Calculated properties

TiMoSi2C4 (space group P3m1), P = 12 GPa by hybrid DFT (HSE06) -> theoretical energy band gap 0.00 eV
rock-salt SrO (space group Fm-3m), -2.4% uniaxial strain along [111], other dimensions held by M05 -> theoretical energy band gap 6.02 eV; vs experimental value: unstrained SrO (rocksalt, Fm-3m): band gap = 6.1 eV (powder, O K-edge XES and XAS)
Zn-Al compound Zn2Al (space group C2/m), using the Au2Al cell parameters by HISS (remark: doubtful: it relaxed to a cell whose proportions differ from the given one's by over 8%) -> theoretical energy band gap 0.00 eV
Zn4SeS2Te (space group Cm), +3.6% uniaxial strain along [100] by DD-RSH-CAM -> theoretical energy band gap 1.92 eV
Ir-Zn-Al-Ga compound Ir6Zn3Al2Ga (space group Immm), shear strain of +3.6% between the [001] and [010] directions by hybrid DFT (HSE06) -> theoretical energy band gap 0.00 eV
B7NP6 (space group I-4m2) by hybrid DFT (HSE06) -> theoretical energy band gap 1.25 eV
MgAgAs-type TiPtGe, P = 12 GPa by GW (G0W0@HSE06) -> theoretical energy band gap 1.53 eV
Cu3S2 (copper sulfide) (space group R32), using the Pd3S2 cell parameters by r²SCAN-L -> theoretical energy band gap 0.00 eV
RhPd (space group P-6m2) by hybrid DFT (HSE06) -> theoretical energy band gap 0.00 eV
AlB2-type NbB2 (space group P6/mmm), -1.6% biaxial strain in the (10-10) plane by hybrid DFT (HSE06) -> theoretical energy band gap 0.00 eV; vs experimental value: unstrained NbB2 (AlB2 type, P6/mmm): band gap = 0 eV (a metal, no gap)
Ba2SiGeO6 (space group P2_1) by DFT (PBEsol) -> theoretical energy band gap 3.98 eV
AuCu2SbS4 (space group I-42m), -2% [001] uniaxial strain by PBEsol+D3(BJ) -> theoretical energy band gap 0.00 eV
In3GaO6 (space group Cmc21), at 12 GPa by SCAN -> theoretical energy band gap 1.51 eV
half-Heusler HfCoBi (space group F-43m) by LDA (VWN) -> theoretical energy band gap 0.98 eV
ZrCu3S4 (space group P-43m) by optB88-vdW -> theoretical energy band gap 0.00 eV
SnGeSTe (space group R3m) by vdW-DF-C09 -> theoretical energy band gap 0.21 eV